Computed values

PBE gives rock-salt NaF [Fm-3m] a cell volume per atom of 12.9 Å3/atom. Experimentally, it has a volume of 12.49 Å³/atom (341 K, diffraction).

PET-MAD-S 1.6 (machine-learned potential) gives NaCl-type SrTe (under an applied pressure of 1 GPa) a cell volume per atom of 36.4 Å3/atom.

PBEsol predicts that fcc Ir [No. 225] (under an applied pressure of 2.5 GPa) has a cell volume per atom of 14.0 Å3/atom. Measurements on Ir (Fm-3m) at ambient pressure find a volume of 14.15 Å³/atom (diffraction).

SCAN gives B3 AlP a cell volume per atom of 20.4 Å3/atom.

PBE gives wurtzite GaP [No. 186] a cell volume per atom of 21.3 Å3/atom. Experiment gives GaP (F-43m) a volume of 20.24 Å³/atom (diffraction).

PBE predicts that pyrite FeS2 [No. 205] (under an applied pressure of 10 GPa) has a cell volume per atom of 12.5 Å3/atom. Experiment gives FeS2 (Pa-3) at ambient pressure a volume of 13.25 Å³/atom (295 K, diffraction).

PBEsol+D3(BJ) gives cubic ZnTe (-0.5% isotropic strain within the (110) plane) a cell volume per atom of 26.6 Å3/atom. Experimentally, unstrained ZnTe (F-43m) has a volume of 28.22 Å³/atom (diffraction).

SevenNet-0 (machine-learned potential) gives Pb [No. 225] a cell volume per atom of 32.0 Å3/atom. In the lab, it shows a volume of 30.33 Å³/atom (diffraction).

PBEsol gives YSeF [No. 166] a cell volume per atom of 21.1 Å3/atom. When YSeF (Pnma) is measured, the volume is 21.28 Å³/atom (diffraction).

r2SCAN gives NaIn [Fd-3m] a cell volume per atom of 24.6 Å3/atom. When it is measured, the volume is 24.63 Å³/atom (diffraction).

GFN1-xTB (tight binding) gives ordered Ge0.5Si0.5C [No. 115] (-2% isotropic strain within the (100) plane) a cell volume per atom of 11.4 Å3/atom.

Stillinger-Weber (force field) predicts that zinc blende CdS (under an applied pressure of 0.5 GPa) has a cell volume per atom of 24.6 Å3/atom. Experimentally, CdS (F-43m) at ambient pressure has a volume of 24.81 Å³/atom (diffraction).